Calculated properties

cesium metaborate in Pnma, No. 62 by HSE06 hybrid DFT -> calculated least direct gap 5.48 eV
Ca₄SiTe₂ in I4̄2d, No. 122 by HSE06 hybrid DFT -> calculated least direct gap 1.77 eV, calculated band gap with spin-orbit coupling 1.55 eV
Ag₂CdS₄Si in I4̄, No. 82 by HSE06 hybrid DFT -> calculated least direct gap 2.72 eV, calculated band gap with spin-orbit coupling 2.41 eV [measured: Ag2CdS4Si (Pmn21): band gap 2.56 eV (powder, diffuse reflectance)]
AgHgO₄V in Fdd2, No. 43 by HSE06 hybrid DFT -> calculated least direct gap 2.87 eV